Simulation summary

[PBE+D3(BJ)] Pb2CaI6 (P3m1): calculated lowest direct bandgap = 2.341 eV
[HSE06@PBE] PbSrNF (R3m): calculated VBM–CBM gap = 2.36 eV
[GGA-PBE] Sb2Te3, 2D sheet: conduction band minimum below the vacuum level = 4.33 eV
[GGA-PBEsol] ScV (R-3m) (remark: doubtful): mean atomic volume = 17.3 Å^3/atom
[r2SCAN+D4] Cd2ZnS3 (Imm2), at a pressure of 1.5 GPa (remark: without LO-TO splitting): top zone-centre optical mode = 330 cm⁻¹
[PBE0@PBE] Al4TeSe2S (P3m1), in the unit cell of Ga4TeSe2S: calculated VBM–CBM gap = 2.19 eV
[LDA] SnGe3Se4 (Pm), -2% uniaxial strain along [100]: strain-induced change in total energy = 0.798 meV atom⁻¹, σ (uniaxial, tension positive) = -0.587 GPa
[GGA-PBE] TaHf2C3 (P-3m1): heat of formation = -0.91 eV/atom
[GGA-PBEsol] Co3Au3Sn2 (Amm2): lattice parameter b = 5.652 Å, density ρ = 12.92 g/cm3, nearest-neighbor distance averaged over all atoms = 2.594 Å, first-shell Sn bond distance (max.) = 2.895 Å
[GGA-PBE] Pb4S3Se (R-3m), uniaxial strain ∥ [0001]: -1.6%: lattice constant a = 4.308 Å, lattice parameter c = 41.32 Å, density ρ = 7.532 g/cm3, nearest-neighbor distance averaged over all atoms = 3.015 Å, distance from sulfur to the closest atom in its first coordination shell = 3.004 Å, first-shell S bond distance (max.) = 3.007 Å
[r²SCAN] tetragonal CsO2 (I4/mmm), -2% biaxial strain in the (001) plane: electronic DOS in a window of about ±0.2 eV centered on the Fermi energy = 2.275 states/eV per atom, mean Fermi velocity ⟨v_F⟩ = 0.966 10⁵ m/s, strain-induced change in total energy = 3.704 meV atom⁻¹, mean in-plane normal stress in the tension-positive convention = -1.344 GPa
[HSE] InAlAsSb (Pm): calculated VBM–CBM gap = 0.70 eV
[PET-OMAD-S (machine-learned potential)] Ag3Sn (Pm-3m): isotropic shear modulus μ (Hill approximation) = 22.99 GPa, isotropic Young's modulus in the Voigt–Reuss–Hill (VRH) scheme = 64.44 GPa, single-crystal elastic constant C11 = 131.4 GPa, single-crystal elastic constant C12 = 98.05 GPa, single-crystal elastic constant C44 = 28.49 GPa, ν_VRH = 0.402; vs experiment: Ag3Sn (Pmmn): Young's modulus = 75 GPa (nanoindentation)
[PBE+D3(BJ)] CuBiCl4 (C2/m): lattice constant a = 11.91 Å, lattice parameter b = 3.826 Å, lattice parameter c = 6.697 Å, density ρ = 4.540 g/cm3, nearest-neighbor distance averaged over all atoms = 2.622 Å, conventional unit cell angle β = 96.72 degrees
[rev-vdW-DF2] MgGeO2 (P4mm) (remark: doubtful: the cell is unstable against strain in DFT): single-crystal elastic constant C11 = 68.53 GPa, single-crystal elastic constant C12 = 82.34 GPa, single-crystal elastic constant C13 = 4.33 GPa, single-crystal elastic constant C33 = 14.31 GPa, single-crystal elastic constant C44 = -10.07 GPa
[HSE] Bi2FeAlO6 (R3), +2.4% (11-20) biaxial strain: net magnetic moment μ = 0.50 μB/atom
[GGA-PBE] NdNi2Bi2 (P4/nmm): mean atomic volume = 22.0 Å^3/atom
[rVV10] tetragonal FeSe (remark: not the ground state; doubtful): minimum optical phonon frequency ω_min at the Γ point (imaginary modes negative) = 138.0 cm⁻¹
[r²SCAN] wurtzite MgO (P63mc) (remark: without LO-TO splitting): top zone-centre optical mode = 546 cm⁻¹; vs experiment: MgO (rocksalt, Fm-3m): highest zone-centre phonon = 396 cm⁻¹ (single crystal, 300 K, infrared spectroscopic ellipsometry)
[GGA-PBEsol] LiBiHf2O6 (P4/mmm): calculated VBM–CBM gap = 1.85 eV
[GGA-PBEsol] SrCaTiMnO6 (Pmmm): lattice constant a = 3.828 Å, lattice parameter b = 5.364 Å, lattice parameter c = 5.376 Å, density ρ = 4.912 g/cm3, nearest-neighbor distance averaged over all atoms = 2.043 Å
[GGA-PBE] GaAl3O6 (R3), -1.2% (0001) biaxial strain: hole conductivity effective mass (directional harmonic mean) = 1.814 m_e, strain-induced change in total energy = 4.577 meV atom⁻¹, mean in-plane normal stress in the tension-positive convention = -6.481 GPa
[PET-OMAD-S (machine-learned potential)] orthorhombic MgSiN2 (Pna21), +0.5% biaxial strain in the (010) plane: mean atomic volume = 10.7 Å^3/atom
[r²SCAN] Cd3ZnSe4 (Pm), uniaxial strain ∥ [100]: +1.6%: mean atomic volume = 27.4 Å^3/atom
[GGA-PBE] Mn2CoNiSb2 (R3m), -1.6% (11-20) biaxial strain (remark: doubtful: the average over energy may be far from the value at the Fermi level itself, and can even change the other way): electronic DOS in a window of about ±0.2 eV centered on the Fermi energy = 0.392 states/eV per atom, spin polarisation in the vicinity of the Fermi level = 88.65 %
[rev-vdW-DF2] PbSnPAs (R3m): heat of formation = 0.12 eV/atom
[GGA-PBE] TiWO5 (I4mm): mean atomic volume = 17.8 Å^3/atom
[PET-OMAD-S (machine-learned potential)] In7N5As2 (R3m): mean atomic volume = 18.5 Å^3/atom
[GGA-PBE] Mo2CoNiP2 (P-62m), at a pressure of 4.5 GPa: mean atomic volume = 12.1 Å^3/atom
[GGA-PBE] CaCdSn2 (P4/mmm): mean atomic volume = 26.3 Å^3/atom
[GGA-PBEsol] KBiHf2O6 (Amm2), under biaxial strain of +1.5% in the (100) plane, other dimensions fixed: hole conductivity effective mass (directional harmonic mean) = 1.786 m_e, mean in-plane normal stress in the tension-positive convention = 4.644 GPa
[GGA-PBEsol] MgIr2Al (Fm-3m): minimum optical phonon frequency ω_min at the Γ point (imaginary modes negative) = 150.0 cm⁻¹